Simulation summary

Task: estimate the MACE-MPA-0 (machine-learned potential) result for a boron-on-silicon substitution in WSiC<sub>2</sub> (space group R3m) (on 1 of 7 sublattice sites).
Answer: substitution energy 1.03 eV

Q: What does PBEsol give for a neutral sulfur monovacancy (3-fold site) in WS<sub>3</sub> (space group Imma) (32-atom cell, S-rich growth conditions)?
A: The formation energy is 1.98 eV.

Task: estimate the revPBE result for a ZrP<sub>2</sub>(010) slab (space group Pnma) (7.0 Å thick).
Answer: calculated band gap 0.00 eV

Q: What does r²SCAN give for RuSrO<sub>3</sub> (space group Imma)?
A: The density of states within about 0.4 eV of the Fermi level is 0.287 states/eV per atom, the spin polarisation near the Fermi level is -87.08 % and the largest spin moment on one atom is 1.125 μB.
Measurements on RuSrO3 (perovskite, Pnma) find an ordered moment of 1.4 μB (for Ru, neutron diffraction).

Q: What does WC give for GaIn<sub>2</sub>ScO<sub>6</sub> (space group R3)?
A: The volume is 11.7 Å³ per atom.

Task: estimate the PBEsol result for a beta-Sn<sub>3</sub>N<sub>4</sub>(0001) slab (6.9 Å thick).
Answer: ionization potential 5.29 eV
In the lab, Sn3N4 (Fd-3m) shows an ionisation energy of 5.9 eV (film).

Q: What does PBE give for NiAs-type CuSn (remark: doubtful: it includes the strain energy of another functional's geometry)?
A: The formation energy is -0.01 eV per atom.

Task: estimate the r²SCAN result for a carbon-on-nitrogen substitution (site 6 of 6) in AlGa<sub>4</sub>YN<sub>6</sub> (space group P3m1) (with 16.7% carbon).
Answer: calculated gap between filled and empty levels 0.000 eV

Task: estimate the PBE0@PBE result for a Cs<sub>2</sub>S<sub>3</sub>(100) slab (space group Cmc2<sub>1</sub>) (11.4 Å thick).
Answer: electron affinity 2.02 eV

Q: What does PBEsol give for an Al<sub>5</sub>Cu(100) slab (space group Cmmm) (3.9 Å thick)?
A: The surface energy is 1.19 J/m².

Task: estimate the PBEsol result for an aluminum-on-silicon substitution (site 4 of 5) in GeSi<sub>5</sub>N<sub>8</sub> (space group Pm) (with 10% aluminum).
Answer: lattice constant a 7.715 Å, lattice constant b 2.954 Å, lattice constant c 7.730 Å, mean distance from the doped site to its 4 nearest neighbours 1.823 Å and change in volume per atom 1.645 %

Q: What does PET-OMAD-S+D3(BJ) (machine-learned potential) give for Al3InGaAs5 (space group Pm)?
A: The shear modulus (Hill average) is 32.92 GPa, the Young's modulus (Hill average) is 85.14 GPa, the highest zone-centre vibration of the computed cell is 380.8 cm⁻¹, the energy of mixing from In4GaAs5 and Al4GaAs5 in the Cm structure is 4.691 meV/atom, the Poisson's ratio (Hill average) is 0.293 and the Vickers hardness (empirical estimate) is 4.972 GPa.